Computed values

## CdZn2SSe2 [Cm]
DFT (LDA) results
remark: doubtful: it includes the strain energy of another functional's geometry
ΔE_f: -0.65 eV per atom

## MoSeS [P-3m1]
DFT-PBE results
calculated maximum gap around the Fermi energy: 0.649 eV
calculated electronic gap between occupied and empty levels: 0.649 eV
experimental value: MoSeS (P3m1): band gap 1.96 eV (film, 1 layer, 13 K, scanning tunnelling spectroscopy)